Calculated properties

In experiments on MnS (Fm-3m), the volume is 17.82 Å³/atom (diffraction).
Task: estimate the DFT (PBEsol) result for α-MnS in Fm-3m.
Answer: volume 16 Å³ per atom

Experiment gives Cs2CrO4 (Pnma) a volume of 20.71 Å³/atom (diffraction).
Q: What does rev-vdW-DF2 give for orthorhombic cesium chromate in Pnma?
A: The volume is 21 Å³ per atom.

When KCoF3 (Pm-3m) is measured, the volume is 13.49 Å³/atom (diffraction).
Task: estimate the DFT (PBE) result for perovskite potassium cobalt fluoride in Pm-3m.
Answer: volume 14 Å³ per atom

Task: estimate the r2SCAN+D4 result for RbCuZrS3 in Cmcm.
Answer: volume 22 Å³ per atom

Experiment gives Ir (Fm-3m) a volume of 14.15 Å³/atom (diffraction).
Q: What does BEEF-vdW give for face-centered cubic iridium?
A: The volume is 15 Å³ per atom.

When CsErZnSe3 (Cmcm) is measured, the volume is 29.45 Å³/atom (153 K, diffraction).
Q: What does HSE06+D3 give for orthorhombic cesium erbium zinc selenide CsErZnSe3 in Cmcm?
A: The volume is 28 Å³ per atom.

In the lab, InSb2Se4Br (C2/m) shows a volume of 27.35 Å³/atom (293 K, diffraction).
Q: What does DFT (PBE) give for monoclinic InSb2Se4Br in C2/m?
A: The volume is 30 Å³ per atom.

Task: estimate the revTPSS result for trigonal Bi4GeTe7 in P-3m1.
Answer: volume 33 Å³ per atom

Experimentally, HfRu (Pm-3m) has a volume of 16.90 Å³/atom (diffraction).
Q: What does PBE+D3 give for B2 HfRu in Pm-3m?
A: The volume is 17 Å³ per atom.

In experiments on SrGeO3 (C2/c), the volume is 15.91 Å³/atom (293 K, diffraction).
Task: estimate the revTPSS result for SrGeO3 in Pm-3m.
Answer: volume 11 Å³ per atom

As measured, InP (F-43m) has a volume of 25.27 Å³/atom (diffraction).
Q: What does HSEsol give for zincblende indium phosphide in F-43m?
A: The volume is 25 Å³ per atom.

In the lab, CeSi (Pnma) shows a volume of 24.42 Å³/atom (diffraction).
Task: estimate the SCAN result for orthorhombic cerium monosilicide in Pnma.
Answer: volume 24 Å³ per atom

In the lab, Cd2Re2O7 (Fd-3m) shows a volume of 12.13 Å³/atom (diffraction).
Task: estimate the HSEsol result for Cd2Re2O7 in Fd-3m.
Answer: volume 12 Å³ per atom

Q: What does vdW-DF2 give for B2 TiCo in Pm-3m?
A: The volume is 14 Å³ per atom.

Task: estimate the PET-OMat (a learned potential that was trained on PBE), at its own relaxed structure and not DFT's result for tetragonal Hf-Au compound HfAu2 in I4/mmm.
Answer: volume 19 Å³ per atom

Task: estimate the optB86b-vdW result for honeycomb sodium iridate.
Answer: volume 11 Å³ per atom

As measured, TiPd3 (Pm-3m) has a volume of 13.94 Å³/atom (diffraction).
Task: estimate the BLYP result for D024 TiPd3 in P63/mmc.
Answer: volume 16 Å³ per atom

Q: What does DFT (PBE) give for hexagonal Nb-Co compound NbCo3 in P63mc?
A: The volume is 12 Å³ per atom.

In the lab, AlH3 (Pnnm) shows a volume of 9.52 Å³/atom (293 K, diffraction).
Q: What does rVV10 give for α-aluminum hydride?
A: The volume is 9 Å³ per atom.

Measurements on Fe2B (I4/mcm) find a volume of 9.24 Å³/atom (diffraction).
Task: estimate the PBE+D3 result for tetragonal Fe2B in I4/mcm.
Answer: volume 9 Å³ per atom

When PrPt2 (Fd-3m) is measured, the volume is 19.09 Å³/atom (diffraction).
Q: What does B3LYP give for C15 PrPt2?
A: The volume is 21 Å³ per atom.

Experimentally, Cu3N (Pm-3m) has a volume of 13.87 Å³/atom (diffraction).
Q: What does revTPSS give for anti-ReO3 copper nitride?
A: The volume is 14 Å³ per atom.

Experiment gives Si (Fd-3m) a volume of 20.02 Å³/atom (diffraction).
Q: What does r2SCAN-L give for diamond cubic silicon?
A: The volume is 20 Å³ per atom.

As measured, CaFeSi2O6 (C2/c) has a volume of 11.25 Å³/atom (diffraction).
Q: What does RPBE give for monoclinic CaFeSi2O6 in C2/c?
A: The volume is 12 Å³ per atom.